half-Heusler GdPdBi was studied in HSE, where its formation energy from the elements equals -1.1 eV/atom. Measurements on V2C (phase not stated) find a Debye temperature of 490 K (calorimetric, low-temperature specific heat). zeta-Fe2N-type V2C was studied in BEEF-vdW, where its longitudinal acoustic velocity (v_L) equals 8.33 km s⁻¹, its transverse sound velocity v_t equals 4.53 km s⁻¹ and its Debye temperature T_D equals 677 K. Measurements on BaTiO3 (P4mm) find a formation enthalpy of -1659.8 kJ/mol, or -3.4405 eV/atom (298 K). Within r²SCAN, cubic perovskite BaTiO3 is found to have a formation energy from the elements of -3.4 eV/atom. As measured, CsCl (Pm-3m) has a bulk modulus of 18 GPa (cubic, polycrystal, 293 K). Within PBEsol, Reuss's bound at 300 K, on the crystal relaxed again in that, alpha-CsCl in Pm-3m is found to have a bulk modulus B of 15 GPa. Measurements on Li(H2SeO3)(HSeO3) (Pc) find an optical gap of 4.9 eV (single crystal, 293 K, optical absorption edge). Within DD-RSH-CAM with spin-orbit coupling, monoclinic Li(H2SeO3)(HSeO3) in Pc (on the r2SCAN structure) is found to have a calculated direct gap E_g^dir of 7.97 eV. Within HSE06+D3, monoclinic Cu2GeS3 is found to have a c33 of 150 GPa, a c44 of 30.9 GPa and a c66 of 40.0 GPa. In experiments on KInSe2 (C2/c), the optical gap is 2.71 eV (at an unstated temperature, from a Tauc plot of absorption, on a film). monoclinic KInSe2 in C2/c (on the r2SCAN+rVV10 structure) was studied in HSE, where its calculated direct gap E_g^dir equals 2.53 eV. Experimentally, Pt (Fm-3m) has a volume of 15.09 Å³/atom (diffraction). face-centered cubic Pt was studied in B3LYP, where its cell volume per atom equals 16 A^3/atom. Experiment gives CuAl2 (I4/mcm) a bulk modulus of 113.4 GPa (4.2 K, ultrasonic pulse-echo). Within PET-MAD, Reuss's bound at 300 K, on a structure that the potential relaxed and DFT didn't, theta-CuAl2 in I4/mcm is found to have a bulk modulus B of 106 GPa. Experimentally, CaZnOS (P63mc) has a = 3.757 Å (hexagonal). hexagonal CaZnOS in P63mc was studied in MS2, where its a-axis lattice constant equals 3.748 angstrom and its c equals 11.317 angstrom. tetragonal Hf3Si2 in P4/mbm was studied in HSE, where its cell volume per atom equals 18 A^3/atom. Within DD-r2SCANH with spin-orbit coupling, monoclinic Na2CdGe2Se6 in Cc (on the r2SCAN+rVV10 structure) is found to have a calculated VBM–CBM gap of 2.9 eV. pyrite-type RhSe2 was studied in BEEF-vdW, where its formation energy from the elements equals -0.3 eV/atom. Within rev-vdW-DF2, tetragonal CuFeS2 in I-42d (remark: in its own antiferromagnetic order) is found to have a magnetization M of 0.0 μB per atom. Within GGA-PBEsol, triclinic La4Cu6MnS10 in P-1 is found to have an a-axis lattice constant of 6.480 angstrom, a b-axis length of 7.221 angstrom, an α of 83.30 °, a ∠(a, c) of 74.20 ° and an interaxial angle gamma of 89.80 °. In the lab, Ba5Nb4O15 (P-3m1) shows a static permittivity of 39 (ceramic, at 4.7 GHz). Within HSE06+D3, trigonal Ba5Nb4O15 in P-3m1 is found to have a static dielectric constant ε_0 of 51. Within rev-vdW-DF2, MgNi3C in Pm-3m is found to have a magnetization M of 0.0 μB per atom. NaInO2 in R-3m was studied in r²SCAN, where its formation energy from the elements equals -1.9 eV/atom. In experiments on MnTe2 (Pa-3), the volume is 27.89 Å³/atom (diffraction). Within rVV10, pyrite-type MnTe2 is found to have a cell volume per atom of 26 A^3/atom. YSAG (Y3Sc2Al3O12) was studied in LAK, where its formation energy from the elements equals -3.7 eV/atom. Within G0W0 from HSE06, trigonal PtSe2 in P-3m1 (on the r2SCAN structure) is found to have a calculated direct gap E_g^dir of 1.43 eV. Within HSE, Ruddlesden–Popper Sr3Ti2O7 is found to have a formation energy from the elements of -3.2 eV/atom. Experimentally, YVO4 (I41/amd) has an optical gap of 4.0 eV (approximate absorption edge). Within HSEsol, wakefieldite (YVO4) is found to have a calculated VBM–CBM gap of 4.6 eV. In the lab, Mn7SiO12 (I41/acd) shows a volume of 10.33 Å³/atom (diffraction). Within PBE0, braunite Mn7SiO12 is found to have a cell volume per atom of 10 A^3/atom. Experimentally, MgBr2 (P-3m1) has a formation enthalpy of -524.3 kJ/mol, or -1.811 eV/atom (hexagonal, 298 K). Within DFT-LDA, trigonal MgBr2 in P-3m1 is found to have a formation energy from the elements of -1.5 eV/atom. Within AM05, dhcp La in P63/mmc is found to have a magnetization M of 0.0 μB per atom. Experiment gives Ti2Ga (P63/mmc) a = 4.514 Å (B8_2 (Ni2In type)). Within rev-vdW-DF2, hexagonal Ti2Ga in P63/mmc is found to have an a-axis lattice constant of 4.504 angstrom and a c of 5.414 angstrom. TbMnO3 in Pnma was studied in r2SCAN+U (remark: 4f moments left out), where its magnetization M equals 0.8 μB per atom. Measurements on PbB4O7 (Pmn21) find a formation enthalpy of -2858 kJ/mol (298 K). orthorhombic PbB4O7 in Pmn21 was studied in BEEF-vdW, with its ensemble's spread, where its formation energy from the elements equals -2.2 eV/atom. In the lab, ZnIn2Te4 (I-4) shows a band gap of 1.4 eV (roughly, a direct gap, at an unstated temperature, by optical absorption). ZnIn2Te4 in I-4 was studied in PBE0, where its calculated VBM–CBM gap equals 2.3 eV. Measurements on CdO (Fm-3m) find a highest zone-centre phonon of 262 cm⁻¹ (rocksalt, infrared measurements). CdO in Fm-3m was studied in rev-vdW-DF2 (remark: without LO-TO splitting), where its highest-frequency Γ mode without LO–TO splitting equals 250 1/cm. monoclinic Sm2Mn3Sb4S12 in C2/m was studied in r2SCAN+D3 (remark: D3 may have made this false; 4f moments left out), where its local spin moment on Mn equals 4.21 μB.